DFT results

## Mg2B2O5 (space group P-1)
r²SCAN results
strongest Raman line: 846 cm-1
strongest Raman line percent of area: 33
strongest Raman line efficiency: 12 ×10⁻⁹ per cm per sr
total Raman efficiency: 36 ×10⁻⁹ per cm per sr
mean electronic permittivity: 2.69

## barium holmium tantalum oxide (Ba2HoTaO6) (space group I4/m)
r²SCAN results
strongest Raman line: 101 cm-1
strongest Raman line percent of area: 25
strongest Raman line efficiency: 45 ×10⁻⁹ per cm per sr
total Raman efficiency: 180 ×10⁻⁹ per cm per sr
mean electronic permittivity: 4.28

## Mg4Se3S (space group R3m)
r2SCAN+rVV10 and r2SCAN results
strongest Raman line: 283 cm-1
strongest Raman line percent of area: 27
strongest Raman line efficiency: 14 ×10⁻⁹ per cm per sr
total Raman efficiency: 54 ×10⁻⁹ per cm per sr
mean electronic permittivity: 4.14

## gold gallium selenide (AuGaSe2) (space group P4_2/m)
r2SCAN+rVV10 and r2SCAN results
strongest Raman line: 200 cm-1
strongest Raman line percent of area: 51
strongest Raman line efficiency: 2400 ×10⁻⁹ per cm per sr
total Raman efficiency: 4700 ×10⁻⁹ per cm per sr
mean electronic permittivity: 5.54

## BaAl2O7B2 (space group R32)
r²SCAN results
strongest Raman line: 111 cm-1
strongest Raman line percent of area: 38
strongest Raman line efficiency: 15 ×10⁻⁹ per cm per sr
total Raman efficiency: 40 ×10⁻⁹ per cm per sr
mean electronic permittivity: 2.40
expt.: electronic permittivity 2.3 (along c, square of the refractive index at the longest measured wavelength)

## zirconium tin oxide (ZrSnO4) (space group Cmmm)
r²SCAN results
strongest Raman line: 602 cm-1
strongest Raman line percent of area: 41
strongest Raman line efficiency: 120 ×10⁻⁹ per cm per sr
total Raman efficiency: 300 ×10⁻⁹ per cm per sr
mean electronic permittivity: 4.32

## ZnSe (space group R3m)
r²SCAN results
strongest Raman line: 202 cm-1
strongest Raman line percent of area: 35
strongest Raman line efficiency: 9.1 ×10⁻⁹ per cm per sr
total Raman efficiency: 26 ×10⁻⁹ per cm per sr
mean electronic permittivity: 6.33
expt.: ZnSe (F-43m): electronic permittivity 5.9

## sodium cadmium phosphide (Na4CdP2) (space group R-3m)
r2SCAN+rVV10 and r2SCAN results
strongest Raman line: 334 cm-1
strongest Raman line percent of area: 73
strongest Raman line efficiency: 1900 ×10⁻⁹ per cm per sr
total Raman efficiency: 2600 ×10⁻⁹ per cm per sr
mean electronic permittivity: 5.33

## GeO (space group Pmn2_1)
r2SCAN+rVV10 and r2SCAN results
strongest Raman line: 109 cm-1
strongest Raman line percent of area: 49
strongest Raman line efficiency: 2600 ×10⁻⁹ per cm per sr
total Raman efficiency: 5400 ×10⁻⁹ per cm per sr
mean electronic permittivity: 6.20

## zinc beryllium sulfide (ZnBeS2) (space group Cm)
r²SCAN results
strongest Raman line: 140 cm-1
strongest Raman line percent of area: 18
strongest Raman line efficiency: 47 ×10⁻⁹ per cm per sr
total Raman efficiency: 260 ×10⁻⁹ per cm per sr
mean electronic permittivity: 5.22

## AlYGeO5 (space group Pbam)
r²SCAN results
strongest Raman line: 732 cm-1
strongest Raman line percent of area: 25
strongest Raman line efficiency: 54 ×10⁻⁹ per cm per sr
total Raman efficiency: 220 ×10⁻⁹ per cm per sr
mean electronic permittivity: 3.65

## Ca3SbAs (space group Pmmn)
r2SCAN+rVV10 and r2SCAN results
strongest Raman line: 142 cm-1
strongest Raman line percent of area: 20
strongest Raman line efficiency: 970 ×10⁻⁹ per cm per sr
total Raman efficiency: 4700 ×10⁻⁹ per cm per sr
mean electronic permittivity: 8.39